{"formula": "trigonal yttrium gallium nitride (YGaN2)", "sg": "P3m1, #156", "xc": "HSE06@PBE", "calculated band gap [eV]": 1.97}
{"formula": "trigonal lanthanum lutetium oxide (LaLuO3)", "sg": "P3m1, #156", "xc": "DFT-LDA", "calculated band gap [eV]": 3.46, "experiment": "LaLuO3 (Pnma): optical gap 5.6 eV (at an unstated temperature, on a single crystal)"}
{"formula": "trigonal tungsten molybdenum chromium nitride (W2MoCrN4)", "sg": "P-3m1, #164", "case": "uniaxial strain ε = +1.5% along [11-20]", "xc": "MACE-MPA-0 (machine-learned potential)", "energy relative to the unstrained cell [meV/atom]": 2.944, "uniaxial stress, positive in tension [GPa]": 6.329}
{"formula": "hexagonal cadmium sulfide (CdS)", "sg": "P63mc, #186", "xc": "HSE06@PBE", "calculated smallest direct gap [eV]": 1.939, "experiment": "CdS (zincblende, F-43m): band gap 2.4 eV (300 K, direct)"}
{"formula": "rhombohedral AgSbHf2O6", "sg": "R3, #146", "xc": "GGA-PBE", "mean electron effective mass [electron masses]": 1.20}
{"formula": "rhombohedral TaSSe", "sg": "R3m, #160", "xc": "LAK", "density of states within about 0.2 eV of the Fermi level [states/eV per atom]": 0.737, "mean Fermi velocity [10⁵ m/s]": 2.716}
{"formula": "trigonal Sn2Ge5Si", "sg": "P3m1, #156", "case": "uniaxial strain ε = +2.25% along [0001]", "xc": "GGA-PBEsol", "volume [Å³ per atom]": 25.7}
{"formula": "wurtzite CuBr", "xc": "GGA-PBE", "remark": "without LO-TO splitting", "highest zone-center phonon frequency [cm⁻¹]": 163, "experiment": "CuBr (F-43m): highest zone-centre phonon 138 cm⁻¹ (single crystal, 80 K, Raman)"}
{"formula": "wurtzite GaAs", "sg": "P63mc", "xc": "PBE0@PBE", "calculated smallest direct gap [eV]": 1.918, "experiment": "GaAs (sphalerite, F-43m): band gap 1.43 eV (at Γ)"}
{"formula": "trigonal Cs2Sb2Ni2O7", "sg": "P-3m1, #164", "xc": "r²SCAN", "net magnetic moment [μB per atom]": 0.00}
{"formula": "tetragonal Zn2SSe", "sg": "P-4m2, #115", "xc": "GLLB-SC", "calculated band gap [eV]": 2.82}
{"formula": "cubic Tl", "sg": "Fm-3m, #225", "case": "under +1.5% shear between [001] and [110]", "xc": "WC", "density of states within about 0.2 eV of the Fermi level [states/eV per atom]": 0.546, "mean Fermi velocity [10⁵ m/s]": 11.50, "energy relative to the unstrained cell [meV/atom]": 0.063, "shear stress [GPa]": 0.091}